Calculated properties

formula, symmetry, case, functional, remark, result, lab value
InGaS3, R3c, +0.8% biaxial strain in the (0001) plane, PET-OMAD-S (machine-learned potential), -, total energy per atom referenced to zero strain 1.346 meV/atom; direction-averaged in-plane stress σip (positive for tension) 1.332 GPa, -
CoMnTe2, "Pmma, orthorhombic", -, SevenNet-l3i5 (machine-learned potential), without LO-TO splitting, highest optical phonon frequency at Γ 231 cm-1, -
La2Ti2O7 (lanthanum dititanate), "Cmc21, orthorhombic", +2% biaxial strain in the (001) plane, PBEsol, -, volume per atom 13 Å^3/atom, unstrained La2Ti2O7 (P21): volume 12.65 Å³/atom (diffraction)
Pb2TiBeSr, "P4/nmm, tetragonal", -, PBE, -, volume per atom 25 Å^3/atom, -
TaTiO4, "Pmn21, orthorhombic", on the lattice of TiVO4, PBE, -, net magnetic moment μ 0.0 Bohr magnetons per atom, -
cadmium thiochromite thiospinel, -, spins ferromagnetic, r2SCAN, -, maximum local spin moment 2.806 Bohr magnetons, "CdCr2S4 (normal cubic spinel, Fd-3m): ordered moment 3 μB (single crystal, for Cr, 2 K, SQUID magnetometry)"
HfSiN2O, P21, -, LDA+U, doubtful, me* 3.51 mₑ, -
cubic LaTiO3, Pm-3m, at 4 GPa, LDA, -, volume per atom 11 Å^3/atom, LaTiO3 (Pm-3m) at ambient pressure: volume 12.05 Å³/atom (diffraction)
Ta2TiSi6, "C222, orthorhombic", -1% uniaxial strain along [010], PBEsol, -, density of electronic states g(E) within roughly 0.2 eV on either side of the Fermi level 0.233 states/eV per atom; total energy per atom referenced to zero strain 1.639 meV/atom; applied uniaxial stress (σ > 0 for tension) -3.675 GPa, -
HfZrO4, R-3m, -, PBEsol, -, heat of formation -3.6 eV per atom, -
ZrTaSi2O8, "Amm2, orthorhombic", at 1.5 GPa, PBE, doubtful, density of electronic states g(E) within roughly 0.4 eV on either side of the Fermi level 0.269 states/eV per atom, -
HfCl3, R-3, -, rev-vdW-DF2, -, total density of states (TDOS) at EF 0.761 states/eV per atom; ΔE relative to P-31m -0.13 meV/atom, -